Computed values

revTPSS run on platinum nickel selenide PtNiSe4 [C2/m] finished: density of electronic states g(E) within roughly 0.2 eV on either side of the Fermi level = 0.400 states/eV per atom
DD-r²SCANH run on CaTaNO2 [P4mm] finished: theoretical Eg (direct) = 4.179 eV [measured: CaTaNO2 (orthorhombic perovskite, Pnma): band gap = 2.4 eV (powder, diffuse reflectance)]